[RPBE] baddeleyite (ZrO2), (001) surface, film 10.4 angstroms in thickness: calculated bandgap = 3.7 eV; vs lab value: bulk ZrO2 (P21/c): band gap 5.5 eV
[LDA] 2H-SnS2 [No. 164], Ga substitutional on Sn, site fraction 1/9: calculated energy gap between occupied and unoccupied states = 0.000 eV
[PBEsol] (001) MnFeGaAs surface [No. 4], film 9.4 angstroms in thickness (remark: doubtful): average nearest-neighbor distance ⟨d_NN⟩ = 2.366 Å, extent of the slab's atomic coordinates along the surface normal = 8.070 Å, minimum distance between any two atoms = 2.313 Å
[MACE-MPA-0 (machine-learned potential)] AlN [No. 139], neutral vacant Al site, (001) biaxial strain ε = -2%, 32-atom cell, N-rich limit: defect formation energy = 4.8 eV
[PET-OMat-S (machine-learned potential)] (11-20) InAuNiSn surface [No. 156], film 6.2 angstroms in thickness: surface formation energy = 0.8 J m-2
[PBE] ZnHgTi2O4Cl4, 2D slab (remark: doubtful): ionization potential = 7.5 eV
[r2SCAN] KMgNiO6I [P312], (11-20) surface, 10.4 Å film (remark: doubtful: two programs disagree under PBEsol): net spin moment = 0.1 Bohr magnetons per atom
[WC] Sb2Se2Te [No. 166], 2D slab, 2 layers thick: calculated bandgap = 0.5 eV
[PBE] (110) RePtS2Te2 surface [No. 44], film 10.2 angstroms in thickness (remark: doubtful: it includes the strain energy of another functional's geometry): surface formation energy = 0.4 J m-2
[PBE+D3(BJ)] AgNO2 [Imm2], sheet, 3 layers: ionization potential = 6.4 eV
[PBE] B2 CoFe [No. 221] (remark: doubtful): electronic density of states near the Fermi level (within about 0.2 eV) = 0.644 states/eV per atom
[HSE06] α-TiCl3: net spin moment = 0.2 Bohr magnetons per atom
[r2SCAN] Hf3Ge2 [P4/mbm], (100) surface, 10.8 Å film (remark: doubtful: it includes the strain energy of another functional's geometry): surface formation energy = 2.3 J m-2
[PBEsol] KLaTi2O6 [I-42m] (remark: without LO-TO splitting): top zone-centre optical mode = 806 1/cm
[PBEsol] Ga3AlAs4 [No. 115], biaxially strained by +1% in the (001) plane (remark: doubtful): lattice constant c = 11.15 Å
[r2SCAN] (100) KNa2AsO4 surface [No. 121], film 14.3 angstroms in thickness: average nearest-neighbor distance ⟨d_NN⟩ = 1.961 Å, extent of the slab's atomic coordinates along the surface normal = 13.26 Å, minimum distance between any two atoms = 1.675 Å
[PBE] TiCr3Fe4S8 [No. 164] (remark: not the ground state; doubtful): volumetric mass density = 4.836 g/cm3, average nearest-neighbor distance ⟨d_NN⟩ = 2.432 Å, unit cell dimension a = 6.778 Å, lattice constant c = 5.900 Å, average distance d_avg from Ti to the 6 nearest atoms = 2.466 Å, average distance d_avg from Cr to the 6 nearest atoms = 2.423 Å
[r2SCAN] CdHg2SeTe2 [P3m1], (11-20) surface, 9.2 Å film: CBM depth below vacuum = 4.2 eV
[PBE+D3(BJ)] Si3N4, (0001)-oriented film, roughly 7 angstroms thick: CBM depth below vacuum = 3.8 eV
[PBE] SrPbHfTiO6 [No. 82] (remark: doubtful): hole effective mass m_h* harmonically averaged over directions = 1.311 m0
[revPBE] (11-20) KLuF4 surface [No. 166], film 7.8 angstroms in thickness: CBM depth below vacuum = 1.1 eV
[PBEsol] InBi, (100)-oriented film, ≈10 Å thick, Bi → Sb substitution at the outermost Bi sites: workfunction = 4.2 eV
[HSE06] Sc2O3 [No. 160]: calculated bandgap = 4.6 eV; vs lab value: Sc2O3 (Ia-3): band gap 6.0 eV (approximate)
[PBE] In3Ga2PAs4 [R3m]: formation energy = -0.3 eV per atom